When Zn2NiBa5 (space group Fmmm, No. 69) is calculated with r2SCAN meta-GGA, the site magnetic moment (max.) is 0.24 μB, the saturation magnetisation μ_0M_s is 0.01 T, the magnitude of the spin polarisation of the Fermi-level density of states is 4 % and the energy of the lowest non-ferromagnetic order relative to the ferromagnetic state is 58 meV per magnetic atom.
We ran r2SCAN+U+rVV10 on NaFeO2 (space group I-42d) and found that its site magnetic moment (max.) is 3.70 μB, its saturation magnetisation μ_0M_s is 0.00 T and its energy of the lowest non-ferromagnetic order relative to the ferromagnetic state is -279.5 meV per magnetic atom. Measurements on NaFeO2 (R-3m) find a saturation moment per atom of 1.25 μB (in a saturating field, pulsed-field magnetization to 25 T). Measurements on NaFeO2 (β, Pna21) find an ordered moment of 4.2 μB (for Fe, 290 K).